First-principles data

Measurements on Bi2O3 (bismite, P21/c) find a density of 9 g/cm³. We ran PBEsol on Bi$_2$O$_3$ [No. 159] and found that its lattice constant a is 7.681 Å, its lattice constant c is 6.000 Å, its density is 10.10 g/cm³, its mean distance to the nearest neighbour is 2.158 Å, its shortest distance from Bi to its first shell of neighbours is 2.156 Å and its longest distance from Bi to its first shell of neighbours is 2.450 Å. In experiments on BaCu2SiSe4 (trigonal), the density is 5.281 g/cm³ (single crystal, calculated from X-ray cell). When BaCu2SiSe4 [I222] is calculated with HSE06, the lattice constant a is 6.463 Å, the lattice constant b is 7.591 Å, the lattice constant c is 8.317 Å, the density is 4.952 g/cm³, the mean distance to the nearest neighbour is 2.431 Å and the shortest distance from Ba to its first shell of neighbours is 3.391 Å. When ZrIrGa$_5$ [No. 123] is calculated with r2SCAN, the lattice constant a is 4.222 Å, the lattice constant c is 6.684 Å, the density is 8.810 g/cm³, the mean distance to the nearest neighbour is 2.624 Å, the shortest distance from Ir to its first shell of neighbours is 2.519 Å and the longest distance from Ir to its first shell of neighbours is 2.519 Å. Measurements on C26H17F2NO4 (P-1) find a = 9.309, b = 9.593, c = 12.074 Å (single crystal, 173 K, single-crystal X-ray diffraction, on the paper's own axes). When C$_{26}$H$_{17}$F$_2$NO$_4$ [No. 2] is calculated with rVV10, the lattice constant a is 9.191 Å, the lattice constant b is 9.338 Å, the lattice constant c is 12.13 Å, the density is 1.526 g/cm³, the mean distance to the nearest neighbour is 1.177 Å and the shortest distance from O to its first shell of neighbours is 1.219 Å.